compound	symmetry	case	method	remark	result	measured
Ni4B3	C2/c	-2% biaxial strain in the (001) plane	DFT-LDA	-	mean density of states in a window of roughly ±0.4 eV centred on E$_{F}$ 0.389 states/eV per atom; E$_{strained}$ − E$_{unstrained}$ 10.76 meV atom⁻¹; half-trace of the in-plane stress tensor (compression negative) -10.98 GPa	-
graphite (carbon)	P6$_{3}$/mmc	-	r²SCAN+rVV10	-	volume 9 Å³ per atom	volume = 8.82 Å³/atom (diffraction)
SnBiSbS$_{4}$	I$\bar{4}$m2	2 GPa	DFT (PBE)	-	volumetric strain -3.554 %	-
LaB2C2	P4/mbm	+1.5% uniaxial strain along [110], other dimensions held	DFT (PBEsol)	-	mean NN distance 1.797 Å; shortest bond length from La to its first coordination sphere 2.813 Å; longest La–neighbour distance in the first coordination sphere 2.880 Å	-
Cr$_{3}$GeP	P$\bar{4}$2$_{1}$m	-	DFT-LDA	doubtful	net spin moment 0.2 μ_B/atom	-
Ga3AlSb4	P-4m2	-	PET-OMAD-S (machine-learned potential)	-	volume 29 Å³ per atom	-
ordered Sn$_{0.2}$Ge$_{0.4}$Si$_{0.4}$	R3m	-3.6% equibiaxial strain in (0001)	DFT (PBE)	-	a-axis lattice constant 3.926 Å	-
SiGe5N8	I-4	-	DFT (PBE)	-	computed E$_{g}$^dir 2.167 eV	-
AsSbSTe2	-	sheet	HSEsol	-	computed band-gap energy 0.8 eV	-
GeSi$_{5}$	Imm2	8 GPa	GFN1-xTB (tight binding)	-	computed band-gap energy 0.3 eV	-
TiSi2O6	C2	-	DFT (r2SCAN)	-	formation energy from the elements -3.1 eV atom⁻¹	-
Zr$_{8}$Al$_{4}$CN$_{3}$	P$\bar{3}$m1	with the lattice vectors of Ti$_{8}$Al$_{4}$CN$_{3}$	DFT (r2SCAN)	-	mean NN distance 2.300 Å; mean distance d$_{avg}$ of the 3 nearest atoms from the Zr site 2.153 Å	-
wurtzite cadmium sulfide	-	-	DFT (PBEsol)	-	single-crystal elastic constant C33 95.34 GPa; single-crystal elastic constant C44 14.83 GPa; ν$_{H}$ 0.372; longitudinal sound speed in the polycrystalline material 4.193 km s⁻¹; aggregate shear-wave velocity V$_{S}$ 1.895 km s⁻¹; θ$_{D}$ from the mean sound velocity 217.3 K	C33 = 93.97 GPa (quoted from Bolef et al.), C44 = 14.9 GPa, Poisson's ratio = 0.38 (hexagonal, 293 K, polycrystal average from single-crystal data), longitudinal speed of sound = 4.24 km/s (wurtzite), transverse speed of sound = 1.8 km/s (300 K), Debye temperature = 219 K (wurtzite, 0 K)
K2TaNbO6	Fm-3m	-	hybrid DFT (HSE06)	-	computed band-gap energy 3.1 eV	KTa0.5Nb0.5O3 (alloy): band gap = 3.6 eV
niobium disulfide (NbS$_{2}$)	-	freestanding sheet, with the lattice vectors of NbSe$_{2}$	DFT (PBEsol)	without LO-TO splitting	highest Γ-point phonon frequency 371 cm⁻¹	-
InMnO$_{3}$	Pnma	-	DFT (PBEsol)	-	computed band-gap energy 0.0 eV	-